HSE06 run on W3Mo3Ru2 [P-4m2] finished: computed band gap = 0.00 eV
M06-SX run on In2GaAlAs4 [P3m1] finished: computed band gap = 0.82 eV
r2SCAN+SOC run on PtAg3 [Pm-3m, cubic], +1% [111] uniaxial strain finished: computed band gap = 0.00 eV
rMGGAC run on Ba3In2As3P [C2, monoclinic], 4 GPa finished: computed band gap = 1.60 eV
PBEsol run on ZrNiSi2 [P4/nmm], on the lattice of TiNiSi2 finished: computed band gap = 0.00 eV
PBEsol+SOC run on HfTiLi2 [P4mm, tetragonal] finished: computed band gap = 0.00 eV
LDA run on CdAuSn [F-43m, cubic] finished: computed band gap = 0.00 eV
HSE06 run on CdLa2VO6 [R-3, rhombohedral] finished: computed band gap = 2.77 eV
LDA run on TiRuCoGa [F-43m, cubic], 8 GPa finished: computed band gap = 0.00 eV
HSE06 run on Sr2CdO2ClBr [I4mm, tetragonal] finished: computed band gap = 2.30 eV
HSE06 run on Pt2CdGa2 [P-3m1, trigonal] finished: computed band gap = 0.00 eV
mBEEF run on ScRhAu2 [P4/mmm], -3% uniaxial strain along [110] finished: computed band gap = 0.00 eV
DD-RSH-CAM+SOC run on ScAsO3 [R3m, rhombohedral] finished: computed band gap = 6.91 eV
HSE06 run on Gd2Si2O7 [C2/m, monoclinic], +0.75% biaxial strain parallel to (100) finished: computed band gap = 6.29 eV
HSE06 run on Mg6ZnAl [Pm-3] finished: computed band gap = 0.00 eV
HSE06 run on antifluorite Li2O, +2.4% biaxial strain parallel to (110) finished: computed band gap = 6.50 eV [experiment: unstrained Li2O (Fm-3m): band gap = 8.0 eV]